U₃N₅ [#15]
functional: r2SCAN
largest atomic moment: 0.93 μB
magnetisation: 0.31 T
size of the spin polarisation at Fermi level: 100 %
lead of parallel spins over the best other order: 9 meV per magnetic atom

Mn₄NiRhAlGe [#25]
functional: r2SCAN
largest atomic moment: 3.68 μB
magnetisation: 0.01 T
size of the spin polarisation at Fermi level: 12 %
lead of parallel spins over the best other order: -178 meV per magnetic atom

NbFeRh2 [I4/mmm]
functional: r2SCAN
largest atomic moment: 3.10 μB
magnetisation: 0.00 T
size of the spin polarisation at Fermi level: 0.00 %
lead of parallel spins over the best other order: -28.1 meV per magnetic atom

Cu₂Al₂O₅ [#2]
functional: r2SCAN
largest atomic moment: 0.61 μB
magnetisation: 0.00 T
lead of parallel spins over the best other order: -60 meV per magnetic atom

CoPd₅ZnS₂ [#119]
functional: r2SCAN
largest atomic moment: 1.74 μB
magnetisation: 0.00 T
size of the spin polarisation at Fermi level: 0.00 %
lead of parallel spins over the best other order: -84 meV per magnetic atom

LuScCr₄Si₄ [#11]
functional: r2SCAN
largest atomic moment: 2.77 μB
magnetisation: 0.00 T
size of the spin polarisation at Fermi level: 0.00 %
lead of parallel spins over the best other order: -133 meV per magnetic atom

α-MnMoO4-type chromium vanadate [#12]
functional: r²SCAN+U
largest atomic moment: 2.34 μB
magnetisation: 0.00 T
lead of parallel spins over the best other order: -3 meV per magnetic atom
expt.: CrVO4 (Cmcm): ordered moment = 2.1 μB (powder, for Cr, 4.2 K, low-resolution neutron diffraction)

NiAs-type vanadium monotelluride [#194]
functional: HSE06+D3
largest atomic moment: 2.56 μB
magnetisation: 0.00 T
lead of parallel spins over the best other order: -177 meV per magnetic atom

bismuth ruthenate pyrochlore
functional: r2SCAN
largest atomic moment: 0.97 μB
magnetisation: 0.00 T
size of the spin polarisation at Fermi level: 0.00 %
lead of parallel spins over the best other order: -78 meV per magnetic atom

CsRuO₄(O₂)Cl [#1]
functional: r2SCAN
remark: the magnetic order is undecided
largest atomic moment: 0.57 μB
magnetisation: 0.00 T
lead of parallel spins over the best other order: -5 meV per magnetic atom

La₃V₄Fe₃ [#164]
functional: r2SCAN
remark: the magnetic order is undecided
largest atomic moment: 2.55 μB
magnetisation: 0.00 T
size of the spin polarisation at Fermi level: 0.00 %

ScNbSe₄ [#1]
functional: r²SCAN+rVV10
remark: the magnetic order is undecided
largest atomic moment: 0.56 μB
magnetisation: 0.07 T
size of the spin polarisation at Fermi level: 50 %
lead of parallel spins over the best other order: 0.0 meV per magnetic atom